Calculated properties

compound & symmetry & system & theory & remark & result & experimental value \\
\hline
SnCd$_{2}$Te$_{3}$ & Ama2 & - & DFT (r2SCAN) & - & compression modulus 48 GPa & - \\
W$_{2}$TiSiC$_{4}$ & P3m1 & (0001) biaxial strain, ε$_{∥}$ = +2%, ε$_{⊥}$ = 0 & hybrid DFT (HSE06) & without LO-TO splitting & highest phonon wavenumber at q = 0 (without LO–TO splitting) 703 1/cm & - \\
Zn$_{5}$CdSe$_{6}$ & P31m & - & LDA (VWN) & - & theoretical band-gap energy 0.9 eV & Zn5CdSe6 (alloy, F-43m): band gap = 2.43 eV (295 K, free-exciton photoluminescence) \\
hexagonal lithium peroxide & P6$_{3}$/mmc & under biaxial strain of +1% in the (11$\bar{2}$0) plane & WC & - & theoretical lowest direct bandgap 2.089 eV & unstrained LiO (P63/mmc): optical gap = 3.0 eV (powder, 295 K, UV/Vis diffuse reflectance) \\
anatase-type SnO2 & I41/amd & - & SCAN+rVV10 & - & E$_{f}$ -1.8 eV per atom & SnO2 (P42/mnm): formation enthalpy = -577.6 kJ/mol (298 K) \\
CrTiSi$_{3}$C$_{5}$ & P3m1 & under biaxial strain of -1% in the (0001) plane & DFT (PBEsol) & - & V/N 11 Å3/atom & - \\
Cs$_{2}$SeI$_{4}$ & I4/mmm & under biaxial strain of +3% in the (001) plane & DFT (r2SCAN) & - & energy difference ΔE with respect to the unstrained lattice 3.275 meV/atom; mean in-plane stress (negative in compression) 0.306 GPa & - \\
BaCdSn$_{2}$Te$_{4}$ & P2/m & - & DFT (PBEsol) & - & wavenumber of the lowest-lying optical phonon at the Brillouin zone centre (negative if imaginary) -30.19 1/cm & - \\
GaAs & P42/mnm & +1.2% biaxial strain in the (001) plane & evGW0@r²SCAN & - & theoretical lowest direct bandgap 1.480 eV & unstrained GaAs (zincblende, F-43m): band gap = 1.43 eV \\
stannous oxide & Pca2$_{1}$ & at a pressure of 4 GPa & TPSS & doubtful: the cell's symmetry or starting geometry may have kept it from a lower structure & theoretical band-gap energy 1.3 eV & SnO (P4/nmm) at ambient pressure: band gap = 0.7 eV \\
ordered AlP$_{0.2}$As$_{0.2}$Sb$_{0.6}$ & Imm2 & - & N12 & doubtful: it includes the strain energy of another functional's geometry & E$_{f}$ -0.1 eV per atom & - \\
CaCuO$_{2}$ & P4/mmm & - & PBEsol+DMFT & - & largest screened d-shell local moment in the paramagnetic phase 0.230 Bohr magnetons; maximum equal-time d-shell moment 0.790 Bohr magnetons; ratio of the quasiparticle effective mass to the band mass 2.048 & - \\